First-principles data

Calculations on a (11-20)-oriented surface of CaGaGeH (space group P3m1, No. 156) (film 4.2 angstroms in thickness) with PBE0@PBE yield a calculated E_gap of 1.68 eV.

With LDA, we obtain for neutral V(N) (next to 4 In and 2 Y) in YIn3N4 (space group Pm-3m, No. 221) (32-atom supercell, referenced to the pure elements) a defect formation energy of 1.56 eV.

Calculations on a neutral Mo vacancy in 3R-MoS2 (space group R3m) (under -1% of biaxial strain in the (0001) plane, 36-atom cell, Mo-rich) with LDA (remark: doubtful: it includes the strain energy of another functional's geometry) yield a defect formation energy of 7.54 eV.

With r2SCAN, we obtain for neutral Ru(Te) in cubic RuTe2 (24-atom supercell, Te-rich conditions) a defect formation energy of 4.61 eV.

Calculations on ScGa3O6 (space group R3, No. 146) with r2SCAN (remark: doubtful: two programs disagree under PBEsol) yield a hole eff. mass (directional harmonic avg.) of 1.946 m_0.

Calculations on neutral V(Ti) (site 2 of 2) in Sr5ZrTi4O15 (space group R-3m, No. 166) (25-site supercell) with PBE yield a total spin magnetic moment of the cell of 4 μ_B and a maximum atom-resolved spin moment of 0.475 μ_B.

With non-SCC DFTB (tight binding), we obtain for SiO2 (space group Pna2_1, No. 33) a volume per atom of 13.9 Å³/atom. As measured, SiO2 (P3121) has a volume of 12.56 Å³/atom (diffraction).

With PBE+U, we obtain for the (100) surface of CdZn2S3 (space group I-4m2) (3.9 Å film) a calculated minimum direct energy gap of 2.494 eV.

With PBE, we obtain for a sheet of In6Te3SeS2 (remark: doubtful: it includes the strain energy of another functional's geometry) a mixing energy relative to isostructural In2TeSe and In2TeS sheets of -0.909 meV per atom.

Calculations on a (110)-oriented surface of AlN (space group F-43m, No. 216) (film 7.7 angstroms in thickness) with PBE yield an EA of 3.17 eV. Measurements on AlN (P63mc) find an electron affinity of 1.9 eV.

Calculations on a sheet of r-BN (space group R3m, No. 160) (layer count 2) with LDA yield a cleaving energy of 0.16 J/m^2.

Calculations on Cd4H5F3 (space group P-43m) with rSCAN yield a formation energy from the elements of -0.63 eV/atom.

Calculations on a sheet of CdP2SnS6 (space group R-3, No. 148) (layer count 3) with rev-vdW-DF2 yield an ionization potential of 5.80 eV.

Calculations on rutile ZnF2 with r2SCAN yield a highest Γ-point phonon frequency of the simulation cell of 521.1 cm^-1.

Calculations on Ru2GeSi (space group P21) with SevenNet-l3i5 (machine-learned potential) yield a volume per atom of 14.1 Å³/atom.

With PBEsol, we obtain for a (110)-oriented surface of thortveitite-type In2Si2O7 (film 15.7 angstroms in thickness) an EA of 5.14 eV.